DFT results

We ran PBEsol+D3 on NaLiS₂ in P3m1 (+1.5% equibiaxial strain in (0001)) and found that its volume per atom is 18.9 Å³ per atom.
When MgCdTe₂ in R3m ((0001) biaxial strain, ε_∥ = +1.5%, ε_⊥ = 0) is calculated with PET-OMat-S (machine-learned potential), the E_strain is 4.046 meV atom⁻¹ and the ⟨σ_∥⟩ (tension positive) is 1.167 GPa.
When Ge₃BiGaTe₆ in R3m (+2.4% equibiaxial strain in (0001)) is calculated with rev-vdW-DF2, the volume per atom is 29.3 Å³ per atom.
We ran PBE on TiSe₂O₆ in P2₁/c (+3% equibiaxial strain in (100)) and found that its E_strain is 3.042 meV atom⁻¹ and its ⟨σ_∥⟩ (tension positive) is 0.866 GPa.
We ran LAK on a sheet of PtSe2 (+0.5% uniaxial strain in its plane, at right angles to a shortest lattice vector) and found that its IP is 6.01 eV.
When LiSbS₂ in P4/mmm (pressure: 4 GPa) is calculated with PBEsol, the ρ is 4.338 g/cm3, the mean NN distance is 2.581 Å and the shortest distance between lithium and a neighbouring atom is 2.581 Å.
We ran PBE+U on Gd₃ZnAlS₇ in P6₃ and found that its formation enthalpy is -1.90 eV atom⁻¹.
We ran rev-vdW-DF2 on TiTaAl₆ in Cmmm (-1.5% equibiaxial strain in (010)) and found that its electronic DOS in a window of about ±0.2 eV centered on the Fermi energy is 0.273 states/eV per atom.
We ran rigid-ion Morse (force field) on Li2ScAlO4 in P-3m1 and found that its volume per atom is 11.5 Å³ per atom.
When In3GaTeSe3 in P3m1 (+1.5% shear strain between [11-20] and [1-100]) is calculated with GLLB-SC, the theoretical VBM–CBM gap is 0.49 eV.
We ran LDA on B2 LiAu and found that its volume per atom is 13.6 Å³ per atom.
When PbBi in P4/mmm (-1% biaxial strain in the (110) plane) is calculated with PBE, the volume per atom is 32.2 Å³ per atom.
When NaCl-type KH is calculated with PBE, the volume per atom is 23.0 Å³ per atom. Experiment gives it a volume of 23.15 Å³/atom (diffraction).
When NbMoN₂ in Imm2 is calculated with r²SCAN, the electronic DOS in a window of about ±0.2 eV centered on the Fermi energy is 0.362 states/eV per atom.
When Al₃GaSe₆ in R3 is calculated with MACE-MPA-0 (machine-learned potential), the Hill shear modulus is 25.38 GPa, the Young's modulus (Voigt–Reuss–Hill average) is 67.50 GPa, the C11 is 111.4 GPa, the C12 is 56.62 GPa, the C13 is 36.16 GPa and the C33 is 115.0 GPa.
We ran PET-OMat-S (machine-learned potential) on Pb₅STe₄ in I4/mmm (remark: without LO-TO splitting) and found that its ω_max(Γ) is 185 cm^-1.
We ran LDA on Y₂GaAl₃N₆ in P3m1 and found that its electron band mass is 0.41 m_e.
When Ni₉Al₂Ge in P4/mmm (+2.25% equibiaxial strain in (100)) is calculated with LDA, the net spin moment is 0.07 μB/atom.
When InBPSb in R3m (pressure: 3 GPa) is calculated with PBEsol, the electron band mass is 0.30 m_e.
We ran rev-vdW-DF2 on Sn₄Si₄C₅Ge₃ in P3m1 (pressure: 1.5 GPa) and found that its a-axis lattice constant is 3.427 Å, its cell length c is 26.72 Å, its ρ is 5.285 g/cm3, its mean NN distance is 2.096 Å, its d_min(C–first shell) is 1.836 Å and its longest C–neighbour distance in the first coordination sphere is 2.163 Å.
When a 2D sheet of WMoS₄ (under an in-plane biaxial strain of -1%) is calculated with PBE, the electron band mass is 0.45 m_e.
We ran PBE on CaPbZr2O6 in Pmm2 and found that its volume per atom is 14.8 Å³ per atom.
When Pt₂GeSi in Pmn2₁ (+1% equibiaxial strain in (010)) is calculated with PBE, the a-axis lattice constant is 3.689 Å, the b is 5.733 Å, the cell length c is 6.154 Å, the ρ is 12.53 g/cm3, the mean NN distance is 2.479 Å and the d_min(Ge–first shell) is 2.517 Å.
We ran HSE06@PBE on BiOCl in P4/nmm (with the lattice vectors of YOCl) and found that its theoretical VBM–CBM gap is 3.66 eV. Experiment gives unstrained BiOCl (P4/nmm) a band gap of 3.4 eV.